Simulation summary

When beta-TeO₃ is calculated with HSE06, the calculated bandgap energy is 3.08 eV. In experiments on TeO3 (R-3c), the band gap is 3.25 eV (VF3-type rhombohedral (phase I, beta-TeO3), powder).
We ran r2SCAN on KNaTe (P63/mmc) and found that its average volume per atom is 33.6 Å³/atom. Experimentally, KNaTe (Pnma) has a volume of 33.78 Å³/atom (diffraction).
We ran r2SCAN on Ni₄BeB (nickel beryllium boride) (P4/mcc, no. 124) and found that its crystal density is 7.91 g/cm3, its formation energy with respect to competing phases is 46 meV/atom, its cohesive energy of the solid is 5.04 eV/atom and its density of states at the Fermi level is 0.57 per eV per atom.
We ran r²SCAN+rVV10 on NaVSi₂O₆ (C2/c, no. 15) and found that its shear modulus is 75 GPa and its elastic modulus (E) is 189 GPa.
We ran PBEsol on LaSbF8 (Cccm) and found that its crystal density is 3.36 g/cm3.
We ran r2SCAN on delafossite CuCoO2 (R-3m) and found that its incompressibility is 206 GPa.
We ran r2SCAN on LiCo₂H₂ (lithium cobalt hydride) (P3̄m1, no. 164) and found that its crystal density is 5.47 g/cm3, its cohesive energy of the solid is 3.25 eV/atom and its density of states at the Fermi level is 0.326 per eV per atom.
When Cs2NaAu3As2 (R-3m) is calculated with r²SCAN+rVV10, the shear modulus is 7.9 GPa and the elastic modulus (E) is 21.5 GPa.
We ran r²SCAN+rVV10 on α-PbO (P4/nmm) and found that its calculated electronic band gap of an unsupported layer is 3.24 eV.
We ran PBE on BaSr₂V₂O₈ (barium strontium vanadium oxide) (R3̄m, no. 166) and found that its ΔH_f is -2.88 eV/atom.
When CsRbTe (Pnma) is calculated with HSE06, the calculated bandgap energy is 2.45 eV.
We ran PBE on PdO (palladium oxide) (P4₂/m, no. 84) and found that its net magnetization is 0.00 μB per atom.
We ran r2SCAN on NiPdZn₂ intermetallic (Fm3̄m, no. 225) and found that its average volume per atom is 12.8 Å³/atom.
When CsBaI3 (Pnma) is calculated with r²SCAN+rVV10, the calculated bandgap energy is 3.91 eV.
We ran r²SCAN+rVV10 on CsBaSbP6 (P21/m) (no spin) and found that its crystal density is 3.38 g/cm3 and its cohesive energy of the solid is 3.53 eV/atom.
When ZnCo₄O₅ (zinc cobalt oxide) (I4̄m2, no. 119) is calculated with HSE06, the net magnetization is 0.00 μB per atom.